DFT results

DFT (r2SCAN) run on tetragonal MgPb4S3Se2 [I4mm, tetragonal] finished: ρ_calc = 6.978 g/cm3, average nearest-neighbor distance ⟨d_NN⟩ = 2.770 Å, unit-cell edge length a = 4.215 Å, length of lattice vector c = 29.66 Å, average Mg-site bond length (6 nearest neighbors) = 2.862 Å
DFT (r2SCAN) run on tetragonal Ga2Ir4Sr4SiGe [I4mm, tetragonal] finished: unit-cell edge length a = 6.047 Å, length of lattice vector c = 15.30 Å, ρ_calc = 8.067 g/cm3, average nearest-neighbor distance ⟨d_NN⟩ = 2.694 Å
DFT (r2SCAN) run on HfTiZr2Ta4Ge4 [P4mm], +2% uniaxial strain along [100] finished: mean atomic volume = 18.2 Å^3/atom
DFT-PBEsol run on Ti3MoSi4 [Pmmm], +3% biaxial strain in the (001) plane finished: calculated band gap = 0.00 eV
DFT-PBEsol run on beta-Al2TiO5 [Cmcm], +1% uniaxial strain along [001] finished: calculated direct band gap = 3.282 eV
optB86b-vdW run on tetragonal GaZnPdPt [P4mm, tetragonal] finished: mean atomic volume = 14.5 Å^3/atom
r2SCAN+D3(BJ) run on rhombohedral C4Cl3CoO4Pb [R3, rhombohedral] (remark: doubtful) finished: hole eff. mass (directional harmonic avg.) = 7.165 m0
rigid-ion Morse (force field) run on orthorhombic TiGeO4 [Cmmm, orthorhombic] finished: bulk modulus B = 253 GPa
r2SCAN+D3(BJ) run on monoclinic C4H10N12O8 [C2/c, monoclinic], at 1.5 GPa finished: unit-cell edge length a = 26.05 Å, lattice constant b = 4.469 Å, length of lattice vector c = 10.64 Å, ρ_calc = 1.902 g/cm3, average nearest-neighbor distance ⟨d_NN⟩ = 1.171 Å, shortest center-to-vertex distance in the O coordination polyhedron = 0.980 Å
rVV10 run on monoclinic Pt2TaSe3Te3 [Cm, monoclinic], at 8 GPa finished: D(E) averaged from about 0.2 eV below to about 0.2 eV above E_F = 0.503 states/eV per atom
vdW-DF-cx run on MnAl6 [Cmcm] finished: D(E) averaged from about 0.4 eV below to about 0.4 eV above E_F = 0.331 states/eV per atom
BLYP+D3 run on tetragonal AgLuS2 [I4_1md, tetragonal], at 6 GPa (remark: doubtful) finished: hole eff. mass (directional harmonic avg.) = 0.425 m0
DFT (r2SCAN) run on HgTe [P3221], -1.2% uniaxial strain along [0001] finished: photon energy at which the absorption coefficient reaches 10 μm⁻¹ = 1.903 eV, R at 589 nm = 50.31 %, refractive index at 589 nm = 5.378, 589 nm extinction coefficient = 1.615, refractive index at 193 nm = 1.090, 193 nm extinction coefficient = 1.593 [experiment: unstrained HgTe (F-43m): refractive index 3.7]
SevenNet-l3i5 (machine-learned potential) run on Ba2LaSbO6 [Fm-3m] finished: formation energy per atom = -2.62 eV/atom
DFT-PBEsol run on tetragonal Co2LiSbSe4 [I-42m, tetragonal], -1.5% biaxial strain in the (001) plane finished: D(E) averaged from about 0.2 eV below to about 0.2 eV above E_F = 0.817 states/eV per atom, total energy per atom referenced to zero strain = 1.167 meV per atom, average of the two in-plane principal stresses (tension taken as positive) = -0.580 GPa
PBE+U run on orthorhombic Co2SbAsO6 [Cmcm, orthorhombic] finished: unit-cell edge length a = 8.013 Å, lattice constant b = 12.55 Å, length of lattice vector c = 5.386 Å
PET-MAD-S 1.6 (machine-learned potential) run on trigonal Ti6CO2 [P-31m, trigonal] finished: C44 = 87.62 GPa, ν_VRH = 0.293, longitudinal sound speed in the polycrystalline material = 7.687 km s⁻¹, aggregate shear-wave velocity V_S = 4.158 km s⁻¹, elastic-constant Debye temperature T_D = 598.2 K
DFT (r2SCAN) run on monoclinic SBN50 [P2/m, monoclinic], -2.4% biaxial strain in the (100) plane finished: maximum distance from Nb to its first-shell neighbors = 2.259 Å, strain perpendicular to the (100) plane = 3.004 %
EAM (force field) run on tetragonal Al4Cu5 [I4/mmm, tetragonal], -2% uniaxial strain along [100] finished: mean atomic volume = 12.6 Å^3/atom
DFT (r2SCAN) run on tetragonal V3Hf [P4/nmm, tetragonal] finished: D(E) averaged from about 0.2 eV below to about 0.2 eV above E_F = 1.458 states/eV per atom
DFT (r2SCAN) run on triclinic AlAgFBr3 [P1, triclinic] (remark: doubtful) finished: hole eff. mass (directional harmonic avg.) = 1.809 m0
rev-vdW-DF2 run on tetragonal Bi2RhIrBa2F2 [P-4m2, tetragonal] finished: D(E) averaged from about 0.2 eV below to about 0.2 eV above E_F = 0.582 states/eV per atom
rVV10 run on C20H17ClN2O4 [P1], at 8 GPa (remark: doubtful) finished: electron effective mass m* = 3.18 m0
DFT (r2SCAN) run on rhombohedral Sn2NaAs2 [R-3m, rhombohedral], +1.5% uniaxial strain along [1-100] (remark: doubtful: this method may have relaxed the cell to another structure than the given one) finished: mean atomic volume = 26.0 Å^3/atom [experiment: unstrained Sn2NaAs2 (R-3m): volume 25.55 Å³/atom (diffraction)]